Calculated properties

Formula	Symmetry	Functional	Remark	Result	observed
Ba2Eu2Bi2O	I4/mmm	r²SCAN+rVV10	the magnetic order is undecided	maximum magnetic moment on an individual atom 6.69 μ_B; μ_0M_s 0.72 T; absolute value of the spin polarization at EF 68 %; energetic preference for ferromagnetism over the lowest-lying alternative ordering 0.0 meV per magnetic atom	-
NaMn2Ge2	I4/mmm	DFT-r2SCAN	-	maximum magnetic moment on an individual atom 3.75 μ_B; μ_0M_s 0.00 T; absolute value of the spin polarization at EF 0.0 %; energetic preference for ferromagnetism over the lowest-lying alternative ordering -165 meV per magnetic atom	-
NiSbO4	I41md	r²SCAN+U	-	maximum magnetic moment on an individual atom 1.23 μ_B; μ_0M_s 0.18 T; absolute value of the spin polarization at EF 100 %; energetic preference for ferromagnetism over the lowest-lying alternative ordering 67 meV per magnetic atom	-
Cs2NiPdCl6	Fm-3m	r²SCAN+U+rVV10	-	maximum magnetic moment on an individual atom 1.55 μ_B; μ_0M_s 0.00 T	-
Mn2FeSn2	C2/m	DFT-r2SCAN	-	maximum magnetic moment on an individual atom 3.62 μ_B; μ_0M_s 1.23 T; absolute value of the spin polarization at EF 37 %; energetic preference for ferromagnetism over the lowest-lying alternative ordering 6.5 meV per magnetic atom	-
Hf5TaFeIn	P4mm	DFT-r2SCAN	-	maximum magnetic moment on an individual atom 1.54 μ_B; μ_0M_s 0.04 T; absolute value of the spin polarization at EF 7 %; energetic preference for ferromagnetism over the lowest-lying alternative ordering 0.0 meV per magnetic atom	-
K3BaIrO5	P1	DFT-r2SCAN	-	maximum magnetic moment on an individual atom 0.82 μ_B; μ_0M_s 0.00 T; energetic preference for ferromagnetism over the lowest-lying alternative ordering -4 meV per magnetic atom	-
Li2USe2	I4/mmm	DFT-PBE	-	maximum magnetic moment on an individual atom 2.89 μ_B; μ_0M_s 0.46 T; absolute value of the spin polarization at EF 75 %; energetic preference for ferromagnetism over the lowest-lying alternative ordering 3 meV per magnetic atom	-
Ba3Ni2O4(PO4)2	R-3m	r²SCAN+U	the magnetic order is undecided	maximum magnetic moment on an individual atom 0.89 μ_B; μ_0M_s 0.00 T; absolute value of the spin polarization at EF 81 %; energetic preference for ferromagnetism over the lowest-lying alternative ordering -40 meV per magnetic atom	-
vanadium borate	C2/c	DFT-PBE	-	maximum magnetic moment on an individual atom 1.15 μ_B; μ_0M_s 0.18 T; absolute value of the spin polarization at EF 53 %; energetic preference for ferromagnetism over the lowest-lying alternative ordering 1 meV per magnetic atom	VBO3 (R-3c): net moment = 0.362 μB/atom (from static magnetisation)
CsMnHP3O10	C2	r²SCAN+U	-	maximum magnetic moment on an individual atom 3.36 μ_B; μ_0M_s 0.00 T; energetic preference for ferromagnetism over the lowest-lying alternative ordering -1 meV per magnetic atom	-
MnFeGa	P63/mmc	DFT-r2SCAN	-	maximum magnetic moment on an individual atom 3.49 μ_B; μ_0M_s 1.75 T; absolute value of the spin polarization at EF 70 %; energetic preference for ferromagnetism over the lowest-lying alternative ordering 29 meV per magnetic atom	-
Mg2Co2O(OH)7	Pm	DFT-r2SCAN	the magnetic order is undecided	maximum magnetic moment on an individual atom 2.58 μ_B; μ_0M_s 0.24 T; energetic preference for ferromagnetism over the lowest-lying alternative ordering 0.0 meV per magnetic atom	-
Y2NiMnO6	P21/c	r²SCAN+U+rVV10	-	maximum magnetic moment on an individual atom 2.70 μ_B; μ_0M_s 0.54 T; energetic preference for ferromagnetism over the lowest-lying alternative ordering 13 meV per magnetic atom	ordered moment = 3.12 μB (for Mn, 10 K, neutron powder diffraction), saturation moment per atom = 0.497 μB (polycrystal, 5 K, magnetization up to 5 T)
Nb2V2O7F5	P1	r²SCAN+rVV10	-	maximum magnetic moment on an individual atom 0.61 μ_B; μ_0M_s 0.00 T; energetic preference for ferromagnetism over the lowest-lying alternative ordering -1 meV per magnetic atom	-
Co4Mn5S8Cl2	P-4m2	r²SCAN+rVV10	-	maximum magnetic moment on an individual atom 4.13 μ_B; μ_0M_s 0.00 T; energetic preference for ferromagnetism over the lowest-lying alternative ordering -208.7 meV per magnetic atom	-
NbMoI8	Cc	r²SCAN+rVV10	the magnetic order is undecided	maximum magnetic moment on an individual atom 1.65 μ_B; μ_0M_s 0.00 T; absolute value of the spin polarization at EF 0.0 %; energetic preference for ferromagnetism over the lowest-lying alternative ordering -3 meV per magnetic atom	-
Nd4Cu3MoO12	Pmn21	DFT-r2SCAN	4f moments left out	maximum magnetic moment on an individual atom 0.58 μ_B; μ_0M_s 0.04 T; energetic preference for ferromagnetism over the lowest-lying alternative ordering -58 meV per magnetic atom	-
MnFeO2	C2/m	r²SCAN+U+rVV10	-	maximum magnetic moment on an individual atom 4.23 μ_B; μ_0M_s 0.00 T; energetic preference for ferromagnetism over the lowest-lying alternative ordering -62 meV per magnetic atom	-
Ba6Zn5Ga5Si2	P-6m2	DFT-r2SCAN	-	maximum magnetic moment on an individual atom 0.05 μ_B; μ_0M_s 0.01 T; absolute value of the spin polarization at EF 26 %; energetic preference for ferromagnetism over the lowest-lying alternative ordering 1 meV per magnetic atom	-
Tl2ReI6	Fm-3m	r²SCAN+rVV10	-	maximum magnetic moment on an individual atom 2.05 μ_B; μ_0M_s 0.00 T; energetic preference for ferromagnetism over the lowest-lying alternative ordering -31 meV per magnetic atom	-
LiVCl3	P-31m	r²SCAN+U+rVV10	-	maximum magnetic moment on an individual atom 2.46 μ_B; μ_0M_s 0.00 T; energetic preference for ferromagnetism over the lowest-lying alternative ordering -132.8 meV per magnetic atom	-
YCoGeH2	P63/mmc	r²SCAN+rVV10	the magnetic order is undecided	maximum magnetic moment on an individual atom 0.22 μ_B; μ_0M_s 0.06 T; absolute value of the spin polarization at EF 25 %; energetic preference for ferromagnetism over the lowest-lying alternative ordering 0.9 meV per magnetic atom	-
GdNiZn	P-62m	DFT-PBE	-	maximum magnetic moment on an individual atom 6.96 μ_B; μ_0M_s 0.00 T; absolute value of the spin polarization at EF 0.0 %; energetic preference for ferromagnetism over the lowest-lying alternative ordering -10 meV per magnetic atom	-
Ni6SnSe2	I4mm	DFT-r2SCAN	the magnetic order is undecided	maximum magnetic moment on an individual atom 0.18 μ_B; μ_0M_s 0.01 T; absolute value of the spin polarization at EF 22 %; energetic preference for ferromagnetism over the lowest-lying alternative ordering 0.0 meV per magnetic atom	-
tungsten oxytrichloride	C2	r²SCAN+U+rVV10	-	maximum magnetic moment on an individual atom 0.40 μ_B; μ_0M_s 0.00 T; energetic preference for ferromagnetism over the lowest-lying alternative ordering -3 meV per magnetic atom	-
CsFeF3	C2/c	r²SCAN+U	the magnetic order is undecided	maximum magnetic moment on an individual atom 3.44 μ_B; μ_0M_s 0.51 T; energetic preference for ferromagnetism over the lowest-lying alternative ordering 0.0 meV per magnetic atom	CsFeF3 (6H, P63/mmc): saturation moment per atom = 0.262 μB
chromium monoboride	Cmcm	DFT-r2SCAN	-	maximum magnetic moment on an individual atom 0.73 μ_B; μ_0M_s 0.00 T; absolute value of the spin polarization at EF 0.0 %; energetic preference for ferromagnetism over the lowest-lying alternative ordering -7.7 meV per magnetic atom	-
Li4Mn3O8	R-3m	r²SCAN+U	the magnetic order is undecided	maximum magnetic moment on an individual atom 2.63 μ_B; μ_0M_s 0.76 T; energetic preference for ferromagnetism over the lowest-lying alternative ordering 0.0 meV per magnetic atom	-
KNaMnI4	P-4	DFT-r2SCAN	-	maximum magnetic moment on an individual atom 4.45 μ_B; μ_0M_s 0.00 T; energetic preference for ferromagnetism over the lowest-lying alternative ordering 0.0 meV per magnetic atom	-
Zr3Ti2Rh3	P63/mcm	DFT-r2SCAN	the magnetic order is undecided	maximum magnetic moment on an individual atom 0.37 μ_B; μ_0M_s 0.09 T; absolute value of the spin polarization at EF 1 %; energetic preference for ferromagnetism over the lowest-lying alternative ordering 1 meV per magnetic atom	-
CrVO5	Cc	r²SCAN+U	-	maximum magnetic moment on an individual atom 0.79 μ_B; μ_0M_s 0.00 T; energetic preference for ferromagnetism over the lowest-lying alternative ordering -1.3 meV per magnetic atom	-